DFT results

zinc-blende GaSb (F-43m) was studied in DFT-PBE, where its polycrystalline shear modulus in the Voigt-Reuss-Hill approximation equals 28.82 GPa, its VRH Young's modulus equals 71.29 GPa, its c11 equals 72.92 GPa, its c12 equals 31.27 GPa, its c44 equals 35.83 GPa and its longitudinal wave speed cL in a polycrystal equals 3.972 km s⁻¹. As measured, GaSb (F-43m) has a shear modulus of 34.2 GPa (isotropic average of measured elastic constants), a Young's modulus of 76 GPa (cubic, 298 K), a C11 of 88.39 GPa (298 K, ultrasonic wave velocities), a C12 of 41.2 GPa (302 K, ultrasonic pulse-echo), a C44 of 43.2 GPa (300 K) and a longitudinal speed of sound of 4.26 km/s (298 K).
Within DFT-PBEsol, Cd3HgSTe3 (R3m, No. 160) is found to have a polycrystalline shear modulus in the Voigt-Reuss-Hill approximation of 14.14 GPa, a VRH Young's modulus of 38.29 GPa, a c11 of 69.20 GPa, a c12 of 37.18 GPa, a c13 of 29.52 GPa and a c33 of 63.56 GPa.
ordered CsCl0.2Br0.8 (I4/m, No. 87) was studied in DFT-PBEsol, where its polycrystalline shear modulus in the Voigt-Reuss-Hill approximation equals 5.88 GPa, its VRH Young's modulus equals 15.31 GPa, its c11 equals 27.17 GPa, its c12 equals 7.77 GPa and its c13 equals 4.02 GPa.
Zr12MnNiTe4 (P-62m, No. 189) was studied in PET-OMat-S (machine-learned potential), where its polycrystalline shear modulus in the Voigt-Reuss-Hill approximation equals 44.60 GPa, its VRH Young's modulus equals 117.2 GPa, its c11 equals 166.0 GPa, its c12 equals 76.27 GPa, its c13 equals 84.56 GPa and its c33 equals 130.2 GPa.
Within SevenNet-l3i5 (machine-learned potential), RbKH2In2B2P4O18 (P1, No. 1) is found to have a polycrystalline shear modulus in the Voigt-Reuss-Hill approximation of 28.37 GPa, a VRH Young's modulus of 72.16 GPa, a highest phonon frequency at q = 0 for the cell used in the calculation of 3469 cm-1, an enthalpy of mixing ΔH_mix from the P-1 end members KHInBP2O9 and RbHInBP2O9 of 0.480 meV atom⁻¹, a ν (Hill average) of 0.272 and a longitudinal wave speed cL in a polycrystal of 5.152 km s⁻¹.
LaYGeI2 (R3m, No. 160) was studied in DFT (LDA), where its polycrystalline shear modulus in the Voigt-Reuss-Hill approximation equals 16.20 GPa, its VRH Young's modulus equals 40.63 GPa, its c11 equals 69.57 GPa, its c12 equals 19.70 GPa and its c13 equals 12.70 GPa.
In6SbAs4P (Cm, No. 8) was studied in DFT-PBEsol, where its polycrystalline shear modulus in the Voigt-Reuss-Hill approximation equals 24.85 GPa, its VRH Young's modulus equals 64.70 GPa, its highest phonon frequency at q = 0 for the cell used in the calculation equals 301.3 cm-1, its enthalpy of mixing ΔH_mix from the Cmc21 end members In3As2P and In3SbAs2 equals 6.656 meV atom⁻¹, its ν (Hill average) equals 0.301 and its estimated Vickers hardness (empirical correlation) equals 3.753 GPa.
Within DFT-PBEsol, CsRbSn4Cl5Br5 (P1) is found to have a polycrystalline shear modulus in the Voigt-Reuss-Hill approximation of 10.48 GPa, a VRH Young's modulus of 26.40 GPa, a highest phonon frequency at q = 0 for the cell used in the calculation of 219.9 cm-1, an enthalpy of mixing ΔH_mix from the Cm end members Cs2Sn4Cl5Br5 and Rb2Sn4Cl5Br5 of 0.773 meV atom⁻¹, a ν (Hill average) of 0.260 and a longitudinal wave speed cL in a polycrystal of 2.713 km s⁻¹.